First-principles data

With DFT-PBEsol, we obtain for LiZnN (#216) a cell length a of 4.851 Å. In the lab, LiZnN (F-43m) shows a = 4.89 Å (C1 type, ordered).
With DFT-PBEsol, we obtain for a (010)-oriented Hf2V2CN3 surface (#12) (6.1 Å film) a WF of 3.67 eV.
With DFT-PBE, we obtain for Zr4AsP7 (#6) (remark: doubtful: it includes the strain energy of another functional's geometry) a formation enthalpy of -0.99 eV/atom.
Calculations on cubic BaSnO3 with PET-OMAD-S+D3(BJ) (machine-learned potential) yield a V/N of 13.8 Å³/atom. Experimentally, BaSnO3 (Pm-3m) has a volume of 13.87 Å³/atom (diffraction).
Calculations on a (11-20)-oriented InN surface (8.8 Å film) with LAK yield a calculated energy gap of 0.72 eV. As measured, bulk InN (P63mc) has a band gap of 0.7 eV (photoluminescence).
Calculations on a neutral Hf-site vacancy (V_Hf) in HfZrSe4 (#119) (30-atom cell) with TPSS (remark: doubtful) yield a M_tot per cell of 0.004 μB.
With DFT-PBE, we obtain for a (110)-oriented Na2Mg2SbAs surface (#51) (9.0 Å film) an electron affinity of 3.11 eV.
With DFT-PBEsol, we obtain for Ba2GeSi (#38) a formation enthalpy of -0.55 eV/atom.
Calculations on a (110)-oriented rock-salt ZrN surface (9.7 Å film) with DFT-PBE (remark: doubtful: it includes the strain energy of another functional's geometry) yield an E_surf of 2.58 J/m².
Calculations on a neutral Ru-site vacancy (V_Ru) in TiRu2Al (#123) (32-atom cell) with DFT (LDA) (remark: doubtful) yield a near-Fermi-level density of states (DOS, window half-width ≈ 0.4 eV) of 0.535 states/eV per atom.
Calculations on a (11-20)-oriented Ga5PAs4 surface (#160) (7.9 Å film) with DFT-PBEsol yield an electron affinity of 4.09 eV.
Calculations on SnSiO4 (#82) with DFT (LDA) yield a formation enthalpy of -2.18 eV/atom.
With DFT-PBEsol, we obtain for a neutral Sn vacancy in rutile SnO2 (P42/mnm) (24-atom cell) a mean radial displacement of the defect's first coordination shell (positive outward) of 0.088 Å and a largest displacement magnitude among host-lattice atoms of 0.101 Å.
Calculations on a (001)-oriented Ruddlesden-Popper Sr2FeO4 surface (6.2 Å film) with DFT-PBE yield a magnetization M of 0.48 μB/atom.
Calculations on TiAl2 (Cmmm) with revPBE yield a near-Fermi-level density of states (DOS, window half-width ≈ 0.2 eV) of 0.444 states/eV per atom.
With DFT-PBE, we obtain for Fe4Co6Mn5Ni (Fmmm) (remark: doubtful) a mean nearest-neighbour (NN) distance of manganese for a coordination number of 12 of 2.503 Å.